monoclinic Zn$_5$CdO$_6$ (Cm, #8)
functional: DFT (LDA)
cell length a: 16.92 Å
unit cell dimension b: 3.225 Å
c: 5.626 Å
mass per unit volume: 6.140 g/cm³
average nearest-neighbor distance: 1.960 Å
cell angle beta (conventional cell): 109.4 deg

monoclinic Pb$_2$SiSe$_4$ (P2$_1$/c, #14), -1.5% equibiaxial strain in (001)
functional: DFT-PBEsol
cell length a: 8.333 Å
unit cell dimension b: 7.029 Å
c: 13.75 Å
mass per unit volume: 6.557 g/cm³
average nearest-neighbor distance: 2.470 Å
shortest bond length from Se to its first coordination sphere: 2.277 Å
experimental value: Pb2SiSe4 (P21/c): a = 8.567, b = 7.074, c = 13.616 Å (diffraction, on the paper's own axes)

monoclinic CuF$_2$, -4.5% axial strain in the [001] direction
functional: DFT-PBE
remark: not the ground state
cell length a: 3.377 Å
unit cell dimension b: 4.712 Å
c: 5.166 Å
mass per unit volume: 4.712 g/cm³
average nearest-neighbor distance: 1.937 Å
shortest bond length from F to its first coordination sphere: 1.937 Å
experimental value: CuF2 (P21/c): a = 3.302, b = 4.56, c = 5.352 Å (295 K, powder X-ray diffraction, on the paper's own axes); unstrained CuF2 (P21/c): density = 4.85 g/cm³

LiAg2H6 (P321)
functional: DFT-PBEsol
cell length a: 4.624 Å
c: 4.321 Å
mass per unit volume: 4.747 g/cm³
average nearest-neighbor distance: 1.823 Å

trigonal Zn$_3$HgS$_4$ (P3m1, #156), +0.75% equibiaxial strain in (0001)
functional: DFT-PBE
cell length a: 3.957 Å
c: 12.96 Å
mass per unit volume: 4.958 g/cm³
average nearest-neighbor distance: 2.386 Å
shortest bond length from Hg to its first coordination sphere: 2.545 Å
longest Hg–X distance (X = first-shell neighbor): 2.553 Å

orthorhombic WGeSi (Ibam, #72)
functional: DFT-r2SCAN
cell length a: 7.986 Å
unit cell dimension b: 9.267 Å
c: 4.619 Å
mass per unit volume: 11.06 g/cm³
average nearest-neighbor distance: 2.615 Å
shortest bond length from Si to its first coordination sphere: 2.614 Å

monoclinic La$_2$SO$_6$ (C2/c, #15), -0.8% equibiaxial strain in (010)
functional: DFT-PBE
cell length a: 14.35 Å
unit cell dimension b: 4.351 Å
c: 8.379 Å
mass per unit volume: 5.391 g/cm³
average nearest-neighbor distance: 1.891 Å
shortest bond length from O to its first coordination sphere: 1.484 Å
experimental value: La2SO6 (C2/c): a = 14.349, b = 4.285, c = 8.386 Å (powder, neutron and X-ray diffraction, on the paper's own axes); unstrained La2SO6 (C2/c): density = 5.56 g/cm³ (directly measured density, not X-ray)

monoclinic FeGeO$_3$ (C2/c, #15)
functional: DFT-PBE
cell length a: 10.50 Å
unit cell dimension b: 9.090 Å
c: 5.427 Å
mass per unit volume: 4.795 g/cm³
average nearest-neighbor distance: 1.823 Å
cell angle beta (conventional cell): 109.3 deg
experimental value: a = 9.787, b = 9.132, c = 5.195 Å (powder, X-ray diffraction, on the paper's own axes)

orthorhombic CuAuRb$_2$O$_4$ (Amm2, #38)
functional: DFT-PBEsol
remark: doubtful
cell length a: 5.750 Å
unit cell dimension b: 4.818 Å

TeSe3 (P4/mmm), +1.6% uniaxial strain along [001]
functional: DFT-r2SCAN
cell length a: 5.757 Å
c: 3.018 Å
mass per unit volume: 6.050 g/cm³
average nearest-neighbor distance: 2.879 Å
shortest bond length from Se to its first coordination sphere: 2.879 Å
longest Se–X distance (X = first-shell neighbor): 3.018 Å

tetragonal VHfO$_4$ (I$\bar{4}$m2, #119), -3% equibiaxial strain in (001)
functional: DFT-PBE
cell length a: 3.758 Å
c: 10.53 Å
mass per unit volume: 6.555 g/cm³
average nearest-neighbor distance: 1.955 Å
shortest bond length from O to its first coordination sphere: 1.926 Å
longest O–X distance (X = first-shell neighbor): 2.211 Å

B19 MoIr (Pmma), -2% uniaxial strain along [010]
functional: DFT-r2SCAN
cell length a: 4.455 Å
unit cell dimension b: 2.706 Å
c: 4.848 Å
mass per unit volume: 16.37 g/cm³
average nearest-neighbor distance: 2.706 Å
shortest bond length from Mo to its first coordination sphere: 2.706 Å
experimental value: MoIr (Pmma): a = 4.429, b = 2.752, c = 4.804 Å (diffraction, on the paper's own axes)

tetragonal GaInTe$_2$ (I4/mcm, #140)
functional: DFT-PBEsol
cell length a: 8.021 Å
c: 6.989 Å
mass per unit volume: 6.497 g/cm³
average nearest-neighbor distance: 2.962 Å

orthorhombic FeS$_2$, +1% equibiaxial strain in (001)
functional: DFT-PBE
cell length a: 4.481 Å
unit cell dimension b: 5.465 Å
c: 3.374 Å
mass per unit volume: 4.822 g/cm³
average nearest-neighbor distance: 2.248 Å
shortest bond length from S to its first coordination sphere: 2.248 Å
experimental value: FeS2 (Pnnm): a = 4.445, b = 5.425, c = 3.386 Å (diffraction, on the paper's own axes); unstrained FeS2 (marcasite, Pnnm): density = 4.8813 g/cm³ (X-ray density)

MgSO4 (Cmcm), -0.75% uniaxial strain along [010]
functional: DFT-r2SCAN
cell length a: 5.179 Å
unit cell dimension b: 7.816 Å
c: 6.435 Å
mass per unit volume: 3.069 g/cm³
average nearest-neighbor distance: 1.557 Å
shortest bond length from Mg to its first coordination sphere: 1.997 Å
experimental value: MgSO4 (Cmcm): a = 5.169, b = 7.868, c = 6.467 Å (4 K, diffraction, on the paper's own axes); unstrained MgSO4 (Cmcm): density = 2.93 g/cm³

tetragonal IrZr$_2$ (I4/mcm, #140), +0.5% equibiaxial strain in (001)
functional: DFT-r2SCAN
cell length a: 6.536 Å
c: 5.765 Å
mass per unit volume: 10.10 g/cm³
average nearest-neighbor distance: 2.813 Å
shortest bond length from Zr to its first coordination sphere: 2.813 Å
longest Zr–X distance (X = first-shell neighbor): 3.671 Å
experimental value: unstrained IrZr2 (I4/mcm): a = 6.512, c = 5.673 Å

tetragonal GeSiO$_4$ (I4$_1$md, #109)
functional: DFT-PBEsol
cell length a: 6.096 Å
c: 5.576 Å
mass per unit volume: 5.280 g/cm³
average nearest-neighbor distance: 1.791 Å
shortest bond length from Si to its first coordination sphere: 1.767 Å
longest Si–X distance (X = first-shell neighbor): 1.861 Å

orthorhombic GaSc$_2$N$_3$ (Immm, #71)
functional: DFT-PBE
cell length a: 3.143 Å
unit cell dimension b: 4.515 Å
c: 9.324 Å
mass per unit volume: 5.061 g/cm³
average nearest-neighbor distance: 2.193 Å
shortest bond length from Ga to its first coordination sphere: 2.182 Å

γ-Li$_3$PO$_4$
functional: DFT-PBE
cell length a: 10.56 Å
unit cell dimension b: 6.148 Å
c: 4.980 Å
mass per unit volume: 2.378 g/cm³
average nearest-neighbor distance: 1.702 Å
experimental value: a = 10.483, b = 6.129, c = 4.926 Å (diffraction, on the paper's own axes), density = 2.45 g/cm³ (orthorhombic (S1_2))

SnWTe4 (P-6m2), +3% biaxial strain in the (0001) plane
functional: rev-vdW-DF2
cell length a: 3.732 Å
c: 14.76 Å
mass per unit volume: 7.582 g/cm³
average nearest-neighbor distance: 2.928 Å
shortest bond length from W to its first coordination sphere: 2.779 Å
longest W–X distance (X = first-shell neighbor): 2.779 Å

Ta3W2Cr3N4 (P4mm)
functional: DFT-PBE
cell length a: 3.026 Å
c: 15.01 Å
mass per unit volume: 13.56 g/cm³
average nearest-neighbor distance: 2.113 Å
shortest bond length from Ta to its first coordination sphere: 2.165 Å
longest Ta–X distance (X = first-shell neighbor): 2.315 Å

tetragonal AlGaNiRu (P4mm, #99), -1% equibiaxial strain in (001)
functional: DFT-PBEsol
cell length a: 2.957 Å
c: 5.705 Å
mass per unit volume: 8.539 g/cm³
average nearest-neighbor distance: 2.520 Å
shortest bond length from Ni to its first coordination sphere: 2.507 Å
longest Ni–X distance (X = first-shell neighbor): 2.957 Å

WMoO6 (Amm2)
functional: DFT-PBE
cell length a: 7.449 Å
unit cell dimension b: 5.560 Å
c: 5.598 Å
mass per unit volume: 5.383 g/cm³
average nearest-neighbor distance: 1.799 Å
shortest bond length from O to its first coordination sphere: 1.740 Å

SnGeSi2O8 (Pm), +2% biaxial strain in the (001) plane
functional: DFT-PBEsol
cell length a: 4.450 Å
unit cell dimension b: 2.928 Å
c: 8.708 Å
mass per unit volume: 5.497 g/cm³
average nearest-neighbor distance: 1.840 Å
shortest bond length from O to its first coordination sphere: 1.775 Å

ScCu3In2O6 (C2/m)
functional: DFT-PBEsol
cell length a: 5.680 Å
unit cell dimension b: 9.841 Å
c: 6.022 Å
mass per unit volume: 5.831 g/cm³
average nearest-neighbor distance: 1.902 Å
cell angle beta (conventional cell): 108.3 deg

cubic TiZrPb$_2$O$_6$ (Fm$\bar{3}$m, #225)
functional: DFT-r2SCAN
cell length a: 8.086 Å
mass per unit volume: 8.159 g/cm³
average nearest-neighbor distance: 2.152 Å

monoclinic GeSi$_2$N$_4$ (P2$_1$/m, #11), +1% equibiaxial strain in (001)
functional: DFT-PBE
cell length a: 7.871 Å
unit cell dimension b: 3.015 Å
c: 7.799 Å
mass per unit volume: 3.832 g/cm³
average nearest-neighbor distance: 1.762 Å
shortest bond length from Ge to its first coordination sphere: 1.837 Å

orthorhombic WRuO$_5$ (Amm2, #38), +0.75% equibiaxial strain in (010)
functional: DFT-r2SCAN
cell length a: 3.768 Å
unit cell dimension b: 3.899 Å
c: 12.45 Å
mass per unit volume: 6.623 g/cm³
average nearest-neighbor distance: 1.887 Å
shortest bond length from Ru to its first coordination sphere: 1.884 Å

trigonal Sn$_6$CuAu$_5$ (P$\bar{3}$m1, #164)
functional: DFT (LDA)
cell length a: 4.266 Å
c: 16.19 Å
mass per unit volume: 11.46 g/cm³
average nearest-neighbor distance: 2.725 Å

β-tridymite SiO$_2$
functional: DFT-PBEsol
cell length a: 5.259 Å
c: 8.583 Å
mass per unit volume: 1.941 g/cm³
average nearest-neighbor distance: 1.610 Å
experimental value: a = 5.01, c = 8.18 Å (α-tridymite, hexagonal cell), density = 2.2 g/cm³ (high tridymite, high-temperature form)

trigonal Al$_3$In$_3$N$_4$As$_2$ (P3m1, #156)
functional: DFT-r2SCAN
cell length a: 3.622 Å
c: 17.73 Å
mass per unit volume: 5.203 g/cm³
average nearest-neighbor distance: 2.112 Å

Re3B (Cmcm), -0.5% biaxial strain in the (001) plane
functional: DFT-r2SCAN
cell length a: 2.886 Å
unit cell dimension b: 9.305 Å
c: 7.321 Å
mass per unit volume: 19.24 g/cm³
average nearest-neighbor distance: 2.222 Å
shortest bond length from B to its first coordination sphere: 2.208 Å
experimental value: Re3B (Cmcm): a = 2.89, b = 9.313, c = 7.258 Å (diffraction, on the paper's own axes); unstrained Re3B (Cmcm): density = 19.4 g/cm³